Simulation summary

CrSbO4 [Cmmm, orthorhombic] (start: r²SCAN) was studied in G₀W₀@r2SCAN, where its band gap by G0W0 from r2SCAN equals 2.67 eV, its least direct gap within one spin by G0W0 from r2SCAN equals 2.78 eV, its splitting of the conduction edge between the spins by G0W0 from r2SCAN equals 0.00 eV and its splitting of the valence edge between the spins by G0W0 from r2SCAN equals 0.00 eV.

WMg3O6 [P21/c, monoclinic] was studied in Meep, on r2SCAN with the gap of HSE06, where its efficiency of a flat lens's zone at 365 nm equals 73.2 %.

Within r2SCAN+rVV10, LiGeSbSe3 [P3m1, trigonal] (gap: HSE06, wavelength: 1550, thickness: 500) is found to have a calculated Kane energy of the transition across the least direct gap of 0.48 eV.

Be2Sn2As3P [C2] was studied in a model fitted to full electron-phonon transport (PBEsol, on bands fitted to HSE06's, with spin-orbit coupling), where its best power factor with electrons, as a mean over directions, by a model fitted to full matrix elements equals 20 μW/(cm K²).

Within DFT-r2SCAN, AgSn2Te3 [P-3m1] is found to have a density of 6.91 g/cm³, an energy above competing phases of 11 meV/atom, a cohesive energy of 2.91 eV/atom and a states at Fermi level of 0.41 per eV per atom.

Within full matrix elements in PBEsol, on HSE06's bands, defect chalcopyrite In2CdTe4 is found to have a hole mobility from full matrix elements of 120 cm²/(V s).

Ca2Li3SbO6 [C2/m, monoclinic] was studied in DFT-r2SCAN, where its density equals 3.80 g/cm³, its energy above competing phases equals 24 meV/atom and its cohesive energy equals 4.77 eV/atom.

Within r2SCAN+rVV10, Ca3Al2O6 [R-3] is found to have a volume of 13.6 Å³/atom. Measurements on Ca3Al2O6 (Pm-3m) find a volume of 13.43 Å³/atom (diffraction).

HfCu4Se4 [P-43m, cubic] (temperature: 300) was studied in DFT-r2SCAN, where its lattice thermal conductivity along c at 300 K by the Boltzmann equation in r2SCAN equals 2.40 W/(m K).

rock-salt TaC was studied in G₀W₀@r2SCAN, where its lifetime of electrons at 2 eV by G0W0 equals 11.9 fs, its inelastic mean free path of electrons at 2 eV by G0W0 equals 10.6 nm, its inelastic mean free path of electrons at 5 eV by G0W0 equals 2.2 nm, its lifetime of holes at 2 eV by G0W0 equals 14.6 fs and its inelastic mean free path of holes at 2 eV by G0W0 equals 9.4 nm.

GeSiO4 [P3121, trigonal] (temperature: 300) was studied in DFT-r2SCAN, where its lattice thermal conductivity along c at 300 K by the Boltzmann equation in r2SCAN equals 9.40 W/(m K).

Within Boltzmann equation in r2SCAN, NaSmTe2 [R-3m] (temperature: 300) is found to have a mean lattice thermal conductivity in r2SCAN at 300 K of 1.89 W/(m K), a lattice thermal conductivity in its worst direction at 300 K by the Boltzmann equation in r2SCAN of 0.97 W/(m K), a ratio of the best direction's lattice thermal conductivity to the worst's at 300 K by the Boltzmann equation in r2SCAN of 2.41, a mean width of the phonons, as a share of their frequency, at 300 K by the Boltzmann equation in r2SCAN of 3.00 % and a share of the lattice thermal conductivity that is tunnelling between modes at 300 K by the Boltzmann equation in r2SCAN of 4.00 %.

AlInSb2 [I-42d, tetragonal] was studied in r2SCAN+rVV10, where its lattice thermal conductivity along a at 300 K by the Boltzmann equation in r2SCAN equals 15.34 W/(m K), its lattice thermal conductivity along b at 300 K by the Boltzmann equation in r2SCAN equals 15.34 W/(m K), its lattice thermal conductivity along c at 300 K by the Boltzmann equation in r2SCAN equals 13.63 W/(m K), its free path beyond which half of the heat is carried at 300 K by the Boltzmann equation in r2SCAN equals 652.7 nm, its mean lattice thermal conductivity with one isotope of each element at 300 K by the Boltzmann equation in r2SCAN equals 14.86 W/(m K) and its share of the heat-carrying phonons' scattering that is by four-phonon collisions at 300 K by the Boltzmann equation in r2SCAN equals 15.2 %.

Within r2SCAN+rVV10, for the best-conducting or the mean polarisation, Zr8C4N3 [C2/m] (remark: above a zero of ε1 at 1.96 eV that is too damped to count) is found to have an energy of the lowest plasmon for the best-conducting or the mean polarisation of 16.51 eV.

Within DFT-r2SCAN, CoNd5Te2 [Pbam, orthorhombic] is found to have a bulk modulus of 53 GPa.

ScZr2In [P4/mmm] was studied in r2SCAN, for the best-conducting or the mean polarisation (remark: above a zero of ε1 at 0.42 eV that is too damped to count), where its energy of the lowest plasmon for the best-conducting or the mean polarisation equals 14.80 eV.

SrCa3Ni [P-1] was studied in DFT-r2SCAN (remark: the magnetic order is undecided), where its largest atomic moment equals 0.06 μB, its magnetisation equals 0.01 T, its size of the spin polarisation at Fermi level equals 5 % and its lead of parallel spins over the best other order equals 2 meV per magnetic atom.

Within r2SCAN, quasi-harmonic to first order, Hf3SnO8 [P2] is found to have a mean linear thermal expansion at 300 K by r2SCAN of 2.9 10⁻⁶/K, a mean linear thermal expansion from 300 to 1000 K by r2SCAN of 4.1 10⁻⁶/K, a mean Grüneisen parameter at 300 K by r2SCAN of 0.63 and a thermal pressure coefficient at 300 K by r2SCAN of 1.64 MPa/K. In the lab, Hf3SnO8 (alloy, Pbcn) shows a linear thermal expansion coefficient of 4 10⁻⁶/K (303 to 1073 K, approximate mean over 30 to 800 degC).

Within DFT-HSE06, Sc6WO12 [R-3] is found to have a calculated least direct gap of 4.84 eV and a calculated band gap with spin-orbit coupling of 4.61 eV.

A (101)-oriented surface of defect chalcopyrite Ga2CdTe4 [I-4, tetragonal] was studied in r2SCAN+rVV10, where its surface energy equals 0.48 J/m2.

Within anisotropic Eliashberg theory in r2SCAN, Zr6ScN8 [Fm-3m, cubic] is found to have a superconducting temperature by anisotropic Eliashberg theory in r2SCAN, with any correction for spin-orbit coupling of 1.9 K.

Within r2SCAN, with independent particles, BiCdMg14 [P-6m2, hexagonal] is found to have a film's extinction coefficient k at 193 nm of 1.53 and a film's refractive index n at 193 nm of 0.15.

Ti2Te [C2/m, monoclinic] was studied in DFT-r2SCAN, where its volume equals 20.7 Å³/atom.

A (10-14)-oriented surface of PbTh2C [R-3m, rhombohedral] was studied in DFT-r2SCAN, where its surface energy equals 0.97 J/m2.